First-principles data

ordered Mg0.75Zn0.25O [No. 221] | r2SCAN | V/N: 9.4 Å³ per atom
CuPt-ordered In0.5Al0.5P [No. 160] | PBEsol | V/N: 22.8 Å³ per atom
AlBN2 [No. 187] | r2SCAN | calculated band gap: 2.86 eV
gamma-TiAl [P4/mmm] | PBEsol | V/N: 15.8 Å³ per atom
Sb4N3F3 [No. 12] | PBE (remark: doubtful: the gap is so narrow that the bands may be inverted) | directionally averaged hole effective mass (harmonic mean): 0.417 m_0
TiSiO4 [Cmmm], +1.6% biaxial strain in the (010) plane | rigid-ion Morse (force field) (remark: without LO-TO splitting) | maximum zone-center phonon frequency (no LO-TO splitting): 930 1/cm
ordered Rb0.5Na0.5O4Br [No. 160] | PBE0@PBE | calculated band gap: 5.06 eV
BiSbSe3 [No. 8] | PBE+D3(BJ) | formation energy per atom: -0.33 eV per atom
Ge2Y2Te5 [P-3m1], -0.5% uniaxial strain along [1-100] | LDA | average electron effective mass: 0.87 m_0
SrMg2N2 [P-3m1], -3.6% biaxial strain in the (0001) plane, other dimensions held | PBEsol | ε∞ (isotropic average): 6.094 | zero-frequency electronic refractive index (directional average): 2.469
In2SiGeO7 [No. 8] | MACE-MPA-0+D3(BJ) (machine-learned potential) | V/N: 12.7 Å³ per atom
Ir5Co3Al8 [No. 38] | LDA | longest Co–X distance (X = first-shell neighbor): 2.944 Å
BaFe2ZrO6 [No. 123] | PBE (remark: doubtful) | maximum local spin moment: 1.844 μB
PbCd5S3Se3 [Cm], +2.25% shear strain between [100] and [010] | HSE06@PBE | calculated band gap: 1.51 eV
BaMgCd4Sb4 [No. 10] | PET-OMat-S (machine-learned potential) | arithmetic mean of the Voigt and Reuss shear moduli: 10.67 GPa | polycrystalline Young's modulus (Hill): 29.17 GPa
HfNbO4 [No. 115] | PBEsol | a: 3.543 Å | c lattice constant: 5.037 Å | ρ: 8.810 g cm⁻³ | avg. NN distance rNN: 2.048 Å | minimum first-shell distance around Hf: 2.058 Å | longest Hf–X distance (X = first-shell neighbor): 2.058 Å
Pb3ZnSe4 [No. 166], at p = 6 GPa | PBE+D3 | V/N: 24.4 Å³ per atom
PNbO4 [No. 65] | SevenNet-l3i5 (machine-learned potential) | formation energy per atom: -1.93 eV per atom
Ga2Al2N3As [No. 8], biaxial ε∥ = +2%, (010) plane | PBEsol | calculated band gap: 0.00 eV
InBN2 [No. 156] | HSE06@PBE | calculated minimum vertical band gap: 1.876 eV
RhCo11 [Pmm2] | MACE-MPA-0 (machine-learned potential) | arithmetic mean of the Voigt and Reuss shear moduli: 94.17 GPa | polycrystalline Young's modulus (Hill): 244.5 GPa | Poisson's ratio (Voigt–Reuss–Hill average): 0.298 | polycrystalline longitudinal sound velocity: 5.957 km/s | aggregate shear-wave velocity VS: 3.194 km/s | θD from elastic constants: 473.8 K
W2Si3C5 [No. 119], biaxial ε∥ = -2%, (001) plane | r2SCAN | mean in-plane stress (negative in compression): -8.012 GPa
HfZr2TaO8 [No. 115] | PBEsol | a: 3.567 Å | c lattice constant: 10.20 Å | ρ: 8.573 g cm⁻³ | avg. NN distance rNN: 2.066 Å | minimum first-shell distance around Zr: 2.074 Å | longest Zr–X distance (X = first-shell neighbor): 2.354 Å
ordered W0.5Mo0.5SSe [No. 156], (0001) biaxial strain, ε∥ = +1.5%, ε⊥ = 0 | optB86b-vdW | directionally averaged hole effective mass (harmonic mean): 0.740 m_0
EuZnAlP2 [No. 11], uniaxial strain ε = +2.25% along [010] | PBE | maximum local spin moment: 6.543 μB | stress along the uniaxial loading direction (positive for tension): 1.730 GPa
InGaO3 [No. 148] | PBE | V/N: 11.6 Å³ per atom; vs lab value: InGaO3 (P63/mmc): volume = 11.42 Å³/atom (diffraction)
Ba2FeTaO6 [No. 225] | PBE | formation energy per atom: -2.59 eV per atom
MoOs2Al [No. 225] | r2SCAN+rVV10 | V/N: 14.3 Å³ per atom
Fe2Co2BC [Pm], +3% uniaxial strain along [100] | PBEsol | longest C–X distance (X = first-shell neighbor): 1.919 Å | average lateral strain: -1.252 %
Cr3MoO12 [No. 148] | PET-OMAD-S (machine-learned potential) (remark: without LO-TO splitting) | maximum zone-center phonon frequency (no LO-TO splitting): 924 1/cm
Pd3Ag3Sn2 [Pmm2] | PBE | mean density of states in a window of roughly ±0.2 eV centred on EF: 0.425 states/eV per atom
C16 Zr2Rh, (001) biaxial strain, ε∥ = -2.25%, ε⊥ = 0 | PBEsol | mean density of states in a window of roughly ±0.2 eV centred on EF: 1.254 states/eV per atom | total energy per atom referenced to zero strain: 21.27 meV/atom | mean in-plane stress (negative in compression): -8.414 GPa